| crystal | space group | case | method | remark | result | experimental value |
|---|---|---|---|---|---|---|
| AlBGa<sub>2</sub>N<sub>4</sub> | Cm, No. 8 | - | rev-vdW-DF2 | - | directional harmonic mean hole mass ⟨1/m<sub>h</sub>*⟩⁻¹ 0.628 m_e | - |
| Al<sub>2</sub>PbS<sub>4</sub> | Cccm, No. 66 | -2% biaxial strain in the (001) plane | DFT-PBEsol | doubtful | directional harmonic mean hole mass ⟨1/m<sub>h</sub>*⟩⁻¹ 0.915 m_e | - |
| Ge<sub>4</sub>HfO<sub>8</sub>Sn | P2/m, No. 10 | - | DFT-PBEsol | - | directional harmonic mean hole mass ⟨1/m<sub>h</sub>*⟩⁻¹ 1.230 m_e | - |
| H<sub>2</sub>O<sub>4</sub>Te | P2<sub>1</sub>2<sub>1</sub>2<sub>1</sub>, No. 19 | -2.25% biaxial strain in the (001) plane | rev-vdW-DF2 | doubtful | directional harmonic mean hole mass ⟨1/m<sub>h</sub>*⟩⁻¹ 5.414 m_e | - |
| AlAs<sub>2</sub>Ga<sub>4</sub>InP<sub>4</sub> | Cm, No. 8 | +1% biaxial strain in the (100) plane | DFT-PBEsol | - | directional harmonic mean hole mass ⟨1/m<sub>h</sub>*⟩⁻¹ 0.181 m_e; elastic strain energy 2.295 meV atom⁻¹; average in-plane stress (tensile positive) 1.662 GPa | - |
| Bi<sub>3</sub>Ge<sub>4</sub>ScTe<sub>10</sub> | Pm, No. 6 | - | DFT-r2SCAN | - | directional harmonic mean hole mass ⟨1/m<sub>h</sub>*⟩⁻¹ 0.227 m_e | - |
| rock-salt PbSe | Fm-3m | - | DFT-r2SCAN | - | directional harmonic mean hole mass ⟨1/m<sub>h</sub>*⟩⁻¹ 0.137 m_e; melting point 1322 K | hole mass = 0.34 m_e (300 K), melting point = 1354 K (congruent) |
| cubic perovskite KO<sub>3</sub>Ta | - | - | SCAN | doubtful | directional harmonic mean hole mass ⟨1/m<sub>h</sub>*⟩⁻¹ 1.467 m_e | - |
| NbO<sub>5</sub>V | Cm, No. 8 | -2.4% biaxial strain in the (001) plane | DFT-PBE | doubtful | directional harmonic mean hole mass ⟨1/m<sub>h</sub>*⟩⁻¹ 2.153 m_e | - |
| SiGe5N8 | Pm | -0.75% uniaxial strain along [001] | DFT-r2SCAN | doubtful | directional harmonic mean hole mass ⟨1/m<sub>h</sub>*⟩⁻¹ 8.133 m_e | - |
| rock salt FK | - | -1% uniaxial strain along [001] | DFT-PBEsol | doubtful | directional harmonic mean hole mass ⟨1/m<sub>h</sub>*⟩⁻¹ 2.654 m_e | - |
| CdMg<sub>2</sub>O<sub>4</sub>Zn | Imm2, No. 44 | - | DFT-PBE | - | directional harmonic mean hole mass ⟨1/m<sub>h</sub>*⟩⁻¹ 0.758 m_e; energy relative to the P4mm ordering with 29% unlike pairs -1.848 meV atom⁻¹ | - |
| Ag2TaNbO6 | R-3 | - | DFT (LDA) | - | directional harmonic mean hole mass ⟨1/m<sub>h</sub>*⟩⁻¹ 1.588 m_e | - |
| cubic I<sub>3</sub>PbRb | Pm-3m, No. 221 | - | DFT-PBE | - | directional harmonic mean hole mass ⟨1/m<sub>h</sub>*⟩⁻¹ 0.121 m_e | - |
| In<sub>2</sub>O<sub>3</sub> | C2/m, No. 12 | +1% biaxial strain in the (100) plane | DFT-r2SCAN | doubtful | directional harmonic mean hole mass ⟨1/m<sub>h</sub>*⟩⁻¹ 2.337 m_e | - |
| K2Se | P63/mmc | at 0.5 GPa | WC | - | directional harmonic mean hole mass ⟨1/m<sub>h</sub>*⟩⁻¹ 0.564 m_e | - |
| chalcopyrite MgN<sub>2</sub>Si | I-42d, No. 122 | - | DFT-PBEsol | - | directional harmonic mean hole mass ⟨1/m<sub>h</sub>*⟩⁻¹ 1.429 m_e; polycrystalline shear modulus in the Voigt-Reuss-Hill approximation 96.05 GPa; polycrystalline Young's modulus (Hill) 244.3 GPa; C<sub>11</sub> 309.9 GPa; C<sub>12</sub> 95.50 GPa | MgN2Si (Pna21): shear modulus = 113 GPa (powder), Young's modulus = 281 GPa (powder) |
| GeTe | - | atomically thin sheet, -1.5% biaxial strain in its plane | RPBE | - | directional harmonic mean hole mass ⟨1/m<sub>h</sub>*⟩⁻¹ 0.142 m_e; elastic strain energy 3.332 meV atom⁻¹; mean in-plane 2D stress (positive = tensile) -0.675 N/m | - |
| CsLuC2O6 | C2/c | -1% uniaxial strain along [100] | DFT-r2SCAN | doubtful | directional harmonic mean hole mass ⟨1/m<sub>h</sub>*⟩⁻¹ 2.942 m_e | - |
| ordered Mg<sub>0.25</sub>Zn<sub>0.75</sub>S | Pmm2, No. 25 | +1% biaxial strain in the (001) plane | DFT (LDA) | - | directional harmonic mean hole mass ⟨1/m<sub>h</sub>*⟩⁻¹ 0.472 m_e; elastic strain energy 0.973 meV atom⁻¹; average in-plane stress (tensile positive) 0.777 GPa | - |
| O<sub>7</sub>Sc<sub>2</sub>Zr<sub>2</sub> | Fd-3m, No. 227 | - | DFT-PBEsol | doubtful | directional harmonic mean hole mass ⟨1/m<sub>h</sub>*⟩⁻¹ 1.109 m_e | - |
| Cd<sub>2</sub>MgTe<sub>4</sub>Zn | Cm, No. 8 | +1% uniaxial strain along [001] | DFT (LDA) | - | directional harmonic mean hole mass ⟨1/m<sub>h</sub>*⟩⁻¹ 0.183 m_e | - |
| Li<sub>2</sub>NbO<sub>6</sub>Ta | R3, No. 146 | -1.5% biaxial strain in the (0001) plane | DFT-PBE | - | directional harmonic mean hole mass ⟨1/m<sub>h</sub>*⟩⁻¹ 1.855 m_e; elastic strain energy 5.599 meV atom⁻¹; average in-plane stress (tensile positive) -4.882 GPa | - |
| BiO<sub>6</sub>Sr<sub>2</sub>Ta | Pmm2, No. 25 | - | DFT-PBEsol | - | directional harmonic mean hole mass ⟨1/m<sub>h</sub>*⟩⁻¹ 1.179 m_e | - |